Calculated properties

Calculations on V4Ba2Te3O18 (C2/c) with r²SCAN0 yield a calculated direct band gap of 5.35 eV.
With AM05, we obtain for rock-salt hafnium(IV) carbide (Fm-3m) an effective isotropic shear modulus μ of 191 GPa, a Young's modulus (isotropic average) of 459 GPa, a polycrystalline Poisson's ratio ν of 0.200, a C11 of 552 GPa, a C12 of 107 GPa and a C13 of 107 GPa. In experiments on it, the shear modulus is 179 GPa (rock salt), the Young's modulus is 428 GPa (nanoindentation), the Poisson's ratio is 0.18 (298 K), the C11 is 500 GPa (B1 NaCl, 298 K) and the C12 is 114 GPa (B1 NaCl, 298 K).